DFT results

Formula & Symmetry & Theory & Remark & Volume [Å³ per atom] & expt. \\
\hline
monoclinic AuSe & C2/m, No. 12 & RPBE & it relaxed far from the starting structure & 41.4 & volume = 23.02 Å³/atom (diffraction) \\
hexagonal CrH & - & OFR2 & - & 6.5 & - \\
hcp Cd & P63/mmc, No. 194 & MS2 & - & 20.9 & volume = 21.59 Å³/atom (diffraction) \\
orthorhombic NaB15 & Imma, No. 74 & BEEF-vdW & - & 7.9 & volume = 7.92 Å³/atom (diffraction) \\
chalcopyrite LiInTe2 & - & PBE & - & 34.4 & - \\
rock-salt TiC & Fm-3m & r2SCAN & - & 10.1 & volume = 10.13 Å³/atom (diffraction) \\
monoclinic LiNb3O8 & P21/c, No. 14 & BLYP & - & 12.3 & volume = 11.40 Å³/atom (diffraction) \\
LuNi2B2C & I4/mmm & vdW-DF-cx & - & 10.4 & - \\
B2 LuPd & - & PBEsol & - & 19.5 & volume = 20.04 Å³/atom (diffraction) \\
chalcopyrite AgAlS2 & - & SCAN & - & 21.0 & volume = 20.80 Å³/atom (diffraction) \\
griceite (LiF) & - & PBEsol, at 300 K with vibrations, on the crystal relaxed again in that & - & 8.4 & volume = 8.17 Å³/atom (diffraction) \\
zinc-blende AlN & - & rev-vdW-DF2 & - & 10.6 & AlN (P63mc): volume = 10.43 Å³/atom (diffraction) \\
Aurivillius-phase SrBi2Nb2O9 & Cmc21, No. 36 & rVV10 & - & 14.2 & volume = 13.53 Å³/atom (diffraction) \\
tetragonal USi2 & I41/amd, No. 141 & LAK & - & 19.1 & volume = 18.14 Å³/atom (diffraction) \\
ulexite (NaCaB5O6(OH)6·5H2O) & - & r²SCANh & - & 8.3 & volume = 8.61 Å³/atom (diffraction) \\
MnP-type IrSi & Pnma & optB88-vdW & - & 14.7 & volume = 13.99 Å³/atom (diffraction) \\
fluorite CdF2 & Fm-3m, No. 225 & optB86b-vdW & - & 13.2 & volume = 13.03 Å³/atom (diffraction) \\
Eu3S4 & I-43d & r²SCAN+D3 & - & 22.1 & volume = 22.14 Å³/atom (diffraction) \\
YAlO3 & Pnma & PBEsol, at 300 K with vibrations, on the crystal relaxed again in that & - & 10.2 & YAlO3 (P63/mmc): volume = 12.34 Å³/atom (diffraction) \\
CeN & Fm-3m & vdW-DF3-opt2 & - & 15.9 & volume = 15.73 Å³/atom (diffraction) \\
monoclinic Ba(IO3)2·H2O & C2/c, No. 15 & PBEsol & - & 14.6 & volume = 14.91 Å³/atom (diffraction) \\
iridarsenite (IrAs2) & - & PBE & - & 18.0 & volume = 17.34 Å³/atom (diffraction) \\
B20 MnSi & - & PBE & - & 11.5 & volume = 11.84 Å³/atom (diffraction) \\
pyrite-type NiSe2 & - & r2SCAN & - & 18.3 & volume = 17.67 Å³/atom (diffraction) \\